{"formula": "C1 Fe1 Ge2 Mn1 Sc2", "sg": "Cm", "xc": "DFT-PBEsol", "remark": "without LO-TO splitting", "ω_max(Γ) [1/cm]": 887}
{"formula": "RuBiSb", "sg": "P21/c", "xc": "N12-SX", "computed energy band gap [eV]": 0.31}
{"formula": "Au2 Bi2 In1 Sb1", "sg": "Cm", "xc": "DFT-HSE06", "DOS within ~0.4 eV of EF [states/eV per atom]": 0.347}
{"formula": "Ge1 Rh1 Te3", "sg": "R3̄", "case": "freestanding sheet, 3-layer-thick film", "xc": "HSE06+D3", "CBM depth below vacuum [eV]": 4.30}
{"formula": "Sr1 Te3", "sg": "P4̄2₁m", "xc": "WC", "harmonic mean of the directional hole effective masses [m₀]": 0.711, "median of the optical transition energies [eV]": 2.111}
{"formula": "FrSnBr3", "sg": "Pm-3m", "case": "Al substituting for Sn, 12.5% Al", "xc": "r²SCAN+D3(BJ)", "computed energy gap between occupied and unoccupied states [eV]": 0.000}
{"formula": "CdHg2Te3", "sg": "Cc", "xc": "DFT-HSE06", "computed energy band gap [eV]": 0.44}
{"formula": "scheelite LaNbO₄", "case": "Ga at the Nb position, 1 of 8 replaced", "xc": "DFT-PBEsol", "substitutional energy [eV]": 7.93}
{"formula": "Ca1 H6 Ir1 Na1", "sg": "F4̄3m", "xc": "DFT-HSE06", "computed widest band gap in the vicinity of the Fermi level [eV]": 4.819, "computed energy gap between occupied and unoccupied states [eV]": 4.819}
{"formula": "K2 Te3", "sg": "Pnma", "case": "Na at the K position, 1 of 24 replaced", "xc": "r²SCAN+rVV10", "remark": "doubtful: it includes the strain energy of another functional's geometry", "substitutional energy [eV]": 0.54}
{"formula": "ScCoTiSi2", "sg": "C2/m", "case": "(010) surface, 7.7 Å film", "xc": "DFT-r2SCAN", "average nearest-neighbor distance [angstrom]": 2.366, "film thickness (nucleus to nucleus) [angstrom]": 6.529, "minimum interatomic distance [angstrom]": 2.135}
{"formula": "Ga4 Ir5 Ru1 (110)", "sg": "P4/mmm", "case": "8.0 Å thick", "xc": "DFT-r2SCAN", "average nearest-neighbor distance [angstrom]": 2.537, "film thickness (nucleus to nucleus) [angstrom]": 6.730, "minimum interatomic distance [angstrom]": 2.431}
{"formula": "AgAlO2", "sg": "I-42d", "case": "neutral O interstitial, 32-atom cell, from the pure elements", "xc": "MACE-MPA-0 (machine-learned potential)", "defect formation energy [eV]": 0.84}
{"formula": "beta-TeO₃", "case": "Lu at the Te position, x_Lu = 12.5%", "xc": "DFT-PBEsol", "net spin magnetic moment per cell [μB]": 3, "largest single-site spin moment (m_max) [μB]": 0.256}
{"formula": "RbBrF", "sg": "Fmmm", "xc": "DFT-HSE06", "average volume per atom [Å³/atom]": 27.6}
{"formula": "Al2 As5 Ga8 N4 P1", "sg": "Pm", "xc": "SevenNet-l3i5 (machine-learned potential)", "average volume per atom [Å³/atom]": 18.2}
{"formula": "C2 Ga1 Si1 Ti4", "sg": "P6̄m2", "case": "neutral Si-on-C antisite, relative to the pure elements, supercell of 32 atoms", "xc": "PET-OMat-S (machine-learned potential)", "defect formation energy [eV]": 3.73}
{"formula": "B3 Ta1 Ti1 (001)", "sg": "Cmcm", "case": "6.1 Å thick", "xc": "r²SCAN+SOC", "work function φ [eV]": 4.25}
{"formula": "Co2 Rh2 Ru1", "sg": "P3m1", "case": "Au at the Co position (next to 9 Co and 3 Rh), x_Au = 25%", "xc": "DFT-HSE06", "DOS within ~0.4 eV of EF [states/eV per atom]": 0.543, "degree of spin polarisation around EF [%]": -14.65, "net spin magnetic moment per cell [μB]": 11.33, "largest single-site spin moment (m_max) [μB]": 2.314}
{"formula": "Ga2 La5", "sg": "C2/c", "xc": "DFT-r2SCAN", "average volume per atom [Å³/atom]": 31.1}
{"formula": "Y5Ge3", "sg": "Fmmm", "case": "In substituting for Ge (9-fold site), 1 in 12", "xc": "DFT-HSE06", "DOS within ~0.4 eV of EF [states/eV per atom]": 0.690}
{"formula": "Cu2 Mo1 Ti5 (100)", "sg": "I4/mmm", "case": "6.7 Å thick", "xc": "PET-MAD-S 1.6 (machine-learned potential)", "E_surf [J m-2]": 2.15}
{"formula": "Mo3 S1 Se6 Te1 V1", "sg": "Pm", "xc": "MACE-MPA-0 (machine-learned potential)", "remark": "doubtful: it includes the strain energy of another functional's geometry", "energy of mixing ΔE_mix (reference states: Mo₃VS₂Se₆ and Mo₃VTe₂Se₆, both in space group Pm) [meV/atom]": -4.140}
{"formula": "Ag1 Ga1 Te2", "sg": "P2₁/c", "xc": "BEEF-vdW", "computed smallest direct gap [eV]": 0.526, "experiment": "Ag1 Ga1 Te2 (I-42d): band gap = 1.32 eV"}